Formula; Space group; Case; lab value; Theory; Remark; Top optical phonon [cm-1]
AlCuNi2; No. 139; (001) biaxial strain, ε∥ = +1%, ε⊥ = 0; -; PET-OMat-S (machine-learned potential); without LO-TO splitting; 311
Hf2ZrGa3; Cmmm; +2.25% biaxial strain in the (001) plane, other dimensions held; -; GGA-PBEsol; without LO-TO splitting; 206
AlGaIn2P4; No. 121; -; -; r²SCAN; without LO-TO splitting; 406
Al2MoPt; No. 123; using the MoCuAl2 cell parameters; -; HSE; "doubtful: differences from other cells or methods may come from unequal k-meshes, smearings or other settings; without LO-TO splitting"; 371
Ge2HfMo; No. 44; -; -; GGA-PBEsol; without LO-TO splitting; 276
BrI5KNa2Y; No. 1; -; -; GGA-PBEsol; without LO-TO splitting; 181
Bi2OS2; P4/nmm; -; -; r2SCAN+D3(BJ); without LO-TO splitting; 485
Na2Rb2SSe; No. 99; -; -; GGA-PBEsol; "doubtful; without LO-TO splitting"; 235
Sc2Mn3Fe; R-3m; -; -; SevenNet-0 (machine-learned potential); without LO-TO splitting; 302
Na3NbS2Se2; No. 42; -; -; PET-OMAD-S (machine-learned potential); without LO-TO splitting; 427
Hf2S3Se; Pm; -1.5% biaxial strain in the (100) plane; -; PET-MAD-S 1.6+D3(BJ) (machine-learned potential); without LO-TO splitting; 327
HfLi2O6W; No. 148; -; -; HSE; without LO-TO splitting; 922
Cu2InAlSe4; I-4; -0.75% biaxial strain in the (001) plane; -; r²SCAN; without LO-TO splitting; 344
beta-divanadium pentoxide; No. 11; biaxially strained by +2.4% in the (001) plane; unstrained V2O5 (P21/m): highest zone-centre phonon = 1017 cm⁻¹ (powder, Raman spectroscopy); HSE06+D3(BJ); without LO-TO splitting; 1152
In2Se; R-3m; -; -; r²SCAN; without LO-TO splitting; 144
Sc4As3S; Cmmm; -; -; HSE; without LO-TO splitting; 294
tungsten dinitride; No. 227; biaxially strained by +2.4% in the (001) plane; -; r²SCAN; without LO-TO splitting; 1226
Ag2ZnSnTe4; I-4; +1.5% biaxial strain in the (001) plane; -; SOGGA; without LO-TO splitting; 179
CdMgTe4Zn2; No. 160; -; -; PET-MAD-S 1.6 (machine-learned potential); without LO-TO splitting; 285
S5SrZn4; No. 12; -; -; MACE-MPA-0 (machine-learned potential); without LO-TO splitting; 320
CGeHf3; No. 63; -; -; MACE-MPA-0 (machine-learned potential); without LO-TO splitting; 496
AuCaSiZn2; No. 107; -; -; HSE; without LO-TO splitting; 334
Cu2HgTe2; No. 59; -; -; PET-OMat-S (machine-learned potential); without LO-TO splitting; 159
InGaAl2Sb4; P-4m2; at 2 GPa; -; PET-OMAD-S+D3(BJ) (machine-learned potential); without LO-TO splitting; 346
AlCdPSe; No. 160; -; -; GGA-PBEsol; without LO-TO splitting; 403
BaPdAlSi2; I4mm; -; -; SevenNet-l3i5 (machine-learned potential); without LO-TO splitting; 302
Ca2F6Mg; No. 139; -; -; r²SCAN; without LO-TO splitting; 650
PdSrTe; No. 109; -; -; r²SCAN; without LO-TO splitting; 169
Hf3S2; No. 139; -; -; rVV10; without LO-TO splitting; 287
MgO5Zn4; No. 139; -; -; GGA-PBEsol; without LO-TO splitting; 550
CaRuO4; I41/a; +0.5% biaxial strain in the (001) plane; -; r²SCAN; without LO-TO splitting; 832
Cd5Sr; No. 191; -; -; GGA-PBEsol; without LO-TO splitting; 135